GW (G0W0@PBE) run on Ga₃InN₄ [P3m1, No. 156] finished: calculated band gap = 1.51 eV; vs measured: Ga3InN4 (alloy, P63mc): band gap = 2.55 eV (film, 105 nm, 295 K, optical transmission)
DFT-PBE run on BiLaPdSb [P4/nmm, No. 129] finished: calculated band gap = 0.00 eV
DFT-HSE06 run on CuSe₂Tl [I4̄2d, No. 122] finished: calculated band gap = 0.00 eV
DFT-HSE06 run on sinoite (N₂OSi₂), (001) in-plane biaxial strain of -2.4% finished: calculated band gap = 6.93 eV
RPBE run on CHfNNb [C2, No. 5] finished: calculated band gap = 0.00 eV
DFT-PBEsol run on Fe2TiO5 [Cmcm], +3% biaxial strain in the (100) plane (remark: doubtful) finished: calculated band gap = 0.39 eV; vs measured: unstrained Fe2TiO5 (pseudobrookite, Cmcm): band gap = 2.3 eV (single crystal, approximate value)
PBE0@PBE run on 3C-CSi finished: calculated band gap = 2.90 eV; vs measured: band gap = 2.3 eV (β (cubic, 3C))
DFT-PBE run on ZnP3 [R-3m] finished: calculated band gap = 0.00 eV
PBEsol0 run on CuPt-ordered AlAs₂Ga (remark: doubtful: the k-mesh, or the interpolation on it, may be too coarse) finished: calculated band gap = 2.25 eV
DFT-PBEsol run on B2 MgAg [Pm-3m], at 8 GPa finished: calculated band gap = 0.00 eV; vs measured: MgAg (Pm-3m) at ambient pressure: band gap = 0 eV (metallic, no gap)
HSE06@PBE run on BN [Fmm2, No. 42], (010) in-plane biaxial strain of -1.2% finished: calculated band gap = 4.68 eV; vs measured: unstrained BN (phase not stated): band gap = 5.9 eV (298 K)
DFT-PBEsol run on TiF [Fm-3m], at 10 GPa finished: calculated band gap = 0.00 eV
TPSS run on Ge₂O₆Sn [C2, No. 5], under biaxial strain of +2.4% in the (001) plane, other dimensions fixed finished: calculated band gap = 2.63 eV
DFT-PBE run on B₂Fe₅Si [I4/mcm, No. 140], under uniaxial strain of +0.75% in the [001] direction finished: calculated band gap = 0.00 eV; vs measured: unstrained B2Fe5Si (I4/mcm): band gap = 0 eV (metallic, no gap)
HSEsol run on LaYAl2O6 [P4/mmm], +3% biaxial strain in the (001) plane finished: calculated band gap = 3.97 eV
DFT-PBEsol run on AlBNSb [P3m1, No. 156] finished: calculated band gap = 0.00 eV
HSE06@PBE run on InGa2AlAs4 [P-4m2] finished: calculated band gap = 1.17 eV
DFT-r2SCAN run on hexagonal NiTe finished: calculated band gap = 0.00 eV
r²SCAN+rVV10 run on Bi₂Ga₃InN₆ [P31m, No. 157] finished: calculated band gap = 0.00 eV
DFT (LDA) run on Pd₄Pt₂Si₃ [Amm2, No. 38] finished: calculated band gap = 0.00 eV
GW (G0W0@PBEsol) run on cubic HfO₃Sr finished: calculated band gap = 5.50 eV; vs measured: band gap = 6.1 eV (cubic perovskite)
DFT (LDA) run on Ca₂MnO₈Ti₂ [C2/m, No. 12], (001) in-plane biaxial strain of +2% (remark: doubtful: the k-points may have missed a band edge, or a crossing of bands) finished: calculated band gap = 1.74 eV
PBEsol+D3 run on AlGaLu₂O₆ [Cm, No. 8] finished: calculated band gap = 2.91 eV
DFT (LDA) run on Al4TeSeS2 [P3m1] finished: calculated band gap = 0.29 eV
DFT-r2SCAN run on ClRb [Fm3̄m, No. 225], constrained to the KCl lattice finished: calculated band gap = 6.08 eV; vs measured: unstrained ClRb (NaCl type, Fm-3m): band gap = 8.2 eV
HSE06@PBE run on H₂Li₂OS [Pm, No. 6] finished: calculated band gap = 4.21 eV
DFT-PBEsol run on HgMnS2 [P3m1], on the lattice of CdMnS2 finished: calculated band gap = 0.00 eV
GW (G0W0@LDA) run on InN₃ScY [P3m1, No. 156] finished: calculated band gap = 2.17 eV
DFT-PBEsol run on H₃Li₂Na [P3̄m1, No. 164], under uniaxial strain of -2% in the [112̄0] direction finished: calculated band gap = 3.47 eV
TPSS run on Al₃NPSb [P3m1, No. 156], under uniaxial strain of +3% in the [112̄0] direction finished: calculated band gap = 0.00 eV
DFT-PBEsol run on RuNbN2 [P4/mmm], at 9 GPa finished: calculated band gap = 0.00 eV
LDA (VWN) run on AuB₂C₂In [P3̄m1, No. 164] finished: calculated band gap = 0.00 eV